Calculated properties

Q: What does DFT (PBEsol) give for AgLi2Sb in Fm-3m (remark: doubtful: the cell's symmetry or starting geometry may have kept it from a lower structure)?
A: The volume is 17 Å³/atom.
Experimentally, AgLi2Sb (F-43m) has a volume of 17.83 Å³/atom (diffraction).

Q: What does DFT (PBEsol) give for tetragonal hafnium titanate in No. 119 (SL with (m, n) = (1, 1))?
A: The volume is 13 Å³/atom.

Q: What does GFN1-xTB (tight binding) give for hexagonal carborundum in No. 187?
A: The volume is 16 Å³/atom.
In experiments on SiC (R3m), the volume is 10.36 Å³/atom (diffraction).

Task: estimate the DFT (PBEsol) result for orthorhombic HfZrGeSiS2 in No. 25 (SL with (m, n) = (1, 1)).
Answer: volume 17 Å³/atom

Task: estimate the PET-OMat-S+D3(BJ) (machine-learned potential) result for trigonal MgSn2I3Br3 in No. 162 (SL with (m, n) = (2, 2)).
Answer: volume 34 Å³/atom

Task: estimate the PET-MAD-S 1.6 (machine-learned potential) result for orthorhombic Ga2SbAs in No. 31 (SL with (m, n) = (2, 2)).
Answer: volume 26 Å³/atom

Task: estimate the SevenNet-0 (machine-learned potential) result for BaSrO4 in C2/m (2 + 2 superlattice).
Answer: volume 20 Å³/atom

Task: estimate the DFT (PBEsol) result for antiperovskite Sr3SnO.
Answer: volume 26 Å³/atom

Q: What does DFT (PBEsol) give for cubic Nb6AlGa in No. 200 (SL with (m, n) = (1, 1))?
A: The volume is 17 Å³/atom.

Task: estimate the DFT (PBEsol) result for orthorhombic ZrTiTa2W2 in No. 51 (SL with (m, n) = (1, 1)).
Answer: volume 18 Å³/atom

Q: What does AM05 give for trigonal cobalt ditelluride in No. 164?
A: The volume is 22 Å³/atom.
In the lab, CoTe2 (Pnnm) shows a volume of 21.60 Å³/atom (diffraction).

Task: estimate the MACE-MPA-0 (machine-learned potential) result for Y2TaNbO8 in P1 (1 + 1 superlattice).
Answer: volume 12 Å³/atom

Task: estimate the PET-OMat-S (machine-learned potential) result for rock-salt hafnium(III) nitride.
Answer: volume 12 Å³/atom
Experiment gives it a volume of 11.53 Å³/atom (diffraction).

Task: estimate the r2SCAN meta-GGA result for tetragonal LiBiTe2 in No. 141.
Answer: volume 30 Å³/atom

Q: What does DFT (PBE) give for orthorhombic PdNiZn2 in No. 47?
A: The volume is 13 Å³/atom.

Task: estimate the DFT (PBE) result for hexagonal CoPd in No. 187 (SL with (m, n) = (1, 1)).
Answer: volume 13 Å³/atom